1. Pb2RhRuBa2 (P-4m2): PET-MAD-S 1.6 (machine-learned potential) (remark: without LO-TO splitting) highest-frequency Γ mode without LO–TO splitting 150 cm⁻¹
2. 2H-WSe2: DD-RSH-CAM+SOC theoretical smallest direct gap 1.784 eV; vs experimental value: smallest direct gap 1.69 eV (0 K, reflectance of the A exciton)